According to HSEsol, a two-dimensional crystal of β-InSe (1 ML) has a calculated band gap E$_g$ of 2.43 eV. Measurements on bulk InSe (P63/mmc) find a band gap of 1.34 eV (single crystal, 17 K, optical absorption edge).
According to r2SCAN+D4, a sheet of Bi2Te3 (R-3m) (2 layers) has a calculated band gap E$_g$ of 0.77 eV. In the lab, Bi2Te3 (R-3m) shows a band gap of 0.1 eV (film, 2 layers, Scanning tunnelling spectroscopy).